formula, space group, case, functional, volume [Å³/atom], lab value
O2 V1 W1, "R-3m, #166", -, DFT-r2SCAN, 10.7, -
Cd2 Se1 Te3 Zn2, "P-4m2, #115", -, Stillinger-Weber (force field), 29.5, -
Al2GeSe, I-42d, -, DFT-HSE06, 23.7, -
wurtzite cadmium telluride, "P63mc, #186", -, rSCAN, 35.3, CdTe (F-43m): volume = 34.01 Å³/atom (diffraction)
Ga1 Mg3 Sn4, "Pmmm, #47", -, BEEF-vdW, 24.5, -
Sn3CdS4, Pm-3m, -, DFT-r2SCAN, 23.4, -
Fe4PtPd, F-43m, spins parallel, DFT-PBEsol, 12.3, -
Ba1 Bi2 Zn2, "P-3m1, #164", -, WC, 30.3, -
B2 Fe5 Zr1, "Immm, #71", -, DFT-PBEsol, 10.8, -
C18H4F4N4S4, "P-1, #2", -, rVV10, 12.0, "volume = 12.15 Å³/atom (93 K, diffraction)"
C6H16O14, "P-1, #2", at p = 1 GPa, PET-OMAD-S+D3(BJ) (machine-learned potential), 6.7, "C6H16O14 (P-1) at ambient pressure: volume = 7.50 Å³/atom (295 K, diffraction)"
WRu2Ga, P4/mmm, -, vdW-DF-cx, 14.1, -
Cd1 Pb2 Pd3 Y3, "Amm2, #38", -, PET-OMat-S (machine-learned potential), 22.7, -
Co1 Ir2 W1, "I4/mmm, #139", -, DFT-PBEsol, 13.5, -
SnGe, Amm2, -, DFT (LDA), 22.1, -
C1 Hf1 Nb1 Si1, "P-3m1, #164", -, SOGGA, 14.3, -